DFT results

trigonal WHfS$_{2}$Se$_{2}$ in P3m1, Sb substitutional on Hf (Sb$_\text{Hf}$), 1 in 4
functional: rev-vdW-DF2
a: 3.412 Å
c: 12.69 Å
⟨d$_{NN}$⟩ (dopant site, 6-fold coordination): 2.723 Å
relative change in volume per atom: 1.060 %

cubic NaH in Fm$\bar{3}$m
functional: DFT-r2SCAN
a: 4.782 Å
ρ$_{calc}$: 1.457 g/cm^3
mean NN distance: 2.391 Å
shortest nearest-neighbor distance: 2.391 Å
lab value: a = 4.89 Å (rock salt), density 1.38 g/cm³ (rock salt, direct determination)

cubic MnPd$_{2}$Li in Fm$\bar{3}$m
functional: DFT-PBEsol
a: 6.012 Å
ρ$_{calc}$: 8.399 g/cm^3
mean NN distance: 2.603 Å
shortest nearest-neighbor distance: 2.603 Å

ZrTa5C6 in P-3m1, N substituting for C (site 1 of 3), 1 in 24
functional: DFT-PBEsol
a: 3.163 Å
c: 15.51 Å
⟨d$_{NN}$⟩ (dopant site, 6-fold coordination): 2.275 Å
relative change in volume per atom: -0.226 %

monoclinic Ga$_{3}$Al$_{3}$As$_{2}$Sb$_{4}$ in Cm
functional: DFT-PBEsol
a: 22.00 Å
lattice parameter b: 4.239 Å
c: 7.339 Å
β (conventional cell): 109.4 °

orthorhombic Zr$_{2}$CN in Pmmm, B substitutional on N (B$_\text{N}$), under +3% of biaxial strain in the (100) plane ({110} on the underlying cubic axes), 1 in 8
functional: DFT-PBEsol
a: 3.232 Å
lattice parameter b: 3.358 Å
c: 4.751 Å
⟨d$_{NN}$⟩ (dopant site, 6-fold coordination): 2.364 Å
relative change in volume per atom: 0.602 %

tetragonal CuAlTe$_{2}$ in I$\bar{4}$2d, Hg substitutional on Al (Hg$_\text{Al}$), 1 in 8
functional: DFT-PBE
a: 6.097 Å
c: 12.26 Å
⟨d$_{NN}$⟩ (dopant site, 4-fold coordination): 2.833 Å
relative change in volume per atom: 1.137 %

orthorhombic Nb$_{2}$Si$_{3}$C$_{5}$ in Imm2
functional: DFT-r2SCAN
a: 3.162 Å
lattice parameter b: 16.09 Å
c: 4.672 Å
ρ$_{calc}$: 4.614 g/cm^3
mean NN distance: 1.930 Å
mean interatomic distance between niobium and its 4 nearest neighbouring atoms: 2.101 Å

3R graphite (C), B at a substitutional site (B$_\text{C}$), 6.25% B
functional: rev-vdW-DF2
a: 2.492 Å
c: 9.863 Å
⟨d$_{NN}$⟩ (dopant site, 3-fold coordination): 1.477 Å
relative change in volume per atom: 1.552 %

GaAlNAs in P3m1, C substituting for As, 25% C
functional: DFT-PBEsol
a: 3.451 Å
c: 5.816 Å
⟨d$_{NN}$⟩ (dopant site, 4-fold coordination): 1.970 Å
relative change in volume per atom: -9.081 %

TiSeTe, atomically thin sheet
functional: DFT-PBEsol
a: 3.543 Å
mean NN distance: 2.613 Å
vertical distance between the top and bottom atoms: 3.382 Å
mean interatomic distance between titanium and its 6 nearest neighbouring atoms: 2.660 Å

orthorhombic TiNiSi$_{2}$ in Pmn2$_{1}$
functional: DFT-PBE
a: 3.808 Å
lattice parameter b: 5.523 Å
c: 4.986 Å

FeSb2 in I4/mcm, Zn substituting for Fe, 1 in 8
functional: DFT-PBEsol
a: 6.377 Å
c: 5.710 Å
⟨d$_{NN}$⟩ (dopant site, 10-fold coordination): 2.846 Å
relative change in volume per atom: 3.864 %

NaMg4Sc in F-43m, Ta substituting for Sc, 1 in 4
functional: DFT-PBEsol
a: 8.309 Å
⟨d$_{NN}$⟩ (dopant site, 16-fold coordination): 3.401 Å
relative change in volume per atom: -3.194 %

trigonal Zn$_{6}$SeTe$_{5}$ in P3m1, Sb substitutional on Te (Sb$_\text{Te}$) (site 4 of 5), 20% Sb
functional: DFT-PBEsol
a: 4.191 Å
c: 21.19 Å
⟨d$_{NN}$⟩ (dopant site, 4-fold coordination): 2.635 Å
relative change in volume per atom: -0.649 %

Mo6IrPt in Pm-3, Ag substituting for Pt, 1 in 4
functional: DFT-PBEsol
a: 4.955 Å
⟨d$_{NN}$⟩ (dopant site, 12-fold coordination): 2.780 Å
relative change in volume per atom: 0.199 %

trigonal ordered Mg$_{0.5}$Zn$_{0.5}$Se in P3m1
functional: DFT-r2SCAN
a: 4.103 Å
c: 6.727 Å
ρ$_{calc}$: 4.193 g/cm^3
mean NN distance: 2.485 Å
shortest nearest-neighbor distance: 2.455 Å

ilmenite-type ZnGeO3 in R-3, B substituting for Zn, 1 in 8
functional: DFT-PBE
a: 5.042 Å
c: 14.34 Å
⟨d$_{NN}$⟩ (dopant site, 3-fold coordination): 1.416 Å
relative change in volume per atom: 1.714 %

trigonal ordered In$_{0.375}$Ga$_{0.625}$N in P3m1, Al substitutional on Ga (Al$_\text{Ga}$) (site 3 of 5), 1 in 15
functional: DFT-r2SCAN
a: 3.313 Å
c: 21.75 Å
⟨d$_{NN}$⟩ (dopant site, 4-fold coordination): 1.931 Å
relative change in volume per atom: -0.370 %

CuAu-I ordered InGaAs2 in P-4m2
functional: DFT-PBE
a: 4.213 Å
c: 6.001 Å

trigonal NbSiC$_{2}$ in P3m1
functional: DFT-PBE
a: 3.212 Å
c: 16.58 Å

tetragonal PbHfO$_{3}$ in P4mm
functional: DFT-PBEsol
a: 4.097 Å
c: 4.172 Å
ρ$_{calc}$: 10.28 g/cm^3
mean NN distance: 2.134 Å
mean interatomic distance between hafnium and its 6 nearest neighbouring atoms: 2.071 Å

wurtzite CdS in P6$_{3}$mc, Li substitutional on Cd (Li$_\text{Cd}$), 1 in 18
functional: DFT-PBEsol
a: 4.100 Å
c: 6.689 Å
⟨d$_{NN}$⟩ (dopant site, 4-fold coordination): 2.411 Å
relative change in volume per atom: -1.310 %

orthorhombic ordered Ta$_{0.5}$Nb$_{0.5}$P in Pmm2
functional: DFT-PBE
a: 3.337 Å
lattice parameter b: 3.344 Å
c: 22.87 Å

Ru2Rh in C2/c
functional: DFT (LDA)
a: 8.014 Å
lattice parameter b: 4.630 Å
c: 5.012 Å
ρ$_{calc}$: 12.90 g/cm^3
mean NN distance: 2.614 Å
β (conventional cell): 122.4 °

hexagonal TaPbS$_{2}$ in P6$_{3}$/mmc, Nb substitutional on Ta (Nb$_\text{Ta}$), 25% Nb
functional: DFT-PBEsol
remark: doubtful: differences from other cells or methods may come from unequal k-meshes, smearings or other settings
a: 3.329 Å
c: 17.77 Å
relative change in volume per atom: 0.281 %

CaCuO2 in P4/mmm
functional: DFT-r2SCAN
a: 3.833 Å
c: 3.164 Å
lab value: a = 3.853, c = 3.177 Å (powder)

HfTi3Si8 in C2
functional: DFT-PBEsol
a: 3.555 Å
lattice parameter b: 13.63 Å
c: 7.152 Å

InGaN2 in P-4m2, Eu substituting for In, under -0.5% of biaxial strain in the (001) plane (on the ordered crystal's own axes), 25% Eu
functional: DFT-PBEsol
a: 3.320 Å
c: 4.928 Å
⟨d$_{NN}$⟩ (dopant site, 4-fold coordination): 2.222 Å
relative change in volume per atom: 2.446 %

orthorhombic Ti$_{4}$CoAl$_{7}$ in Pmmm
functional: DFT-PBE
remark: not the ground state
a: 3.893 Å
lattice parameter b: 3.981 Å
c: 11.94 Å

tetragonal CuAlCr$_{4}$S$_{8}$ in I$\bar{4}$m2
functional: DFT-PBE
a: 7.046 Å
c: 9.959 Å

rhombohedral GaAlO$_{3}$ in R32, Ge substitutional on Ga (Ge$_\text{Ga}$), 1 in 8
functional: DFT-PBEsol
a: 4.915 Å
c: 13.27 Å
⟨d$_{NN}$⟩ (dopant site, 6-fold coordination): 2.072 Å
relative change in volume per atom: 1.186 %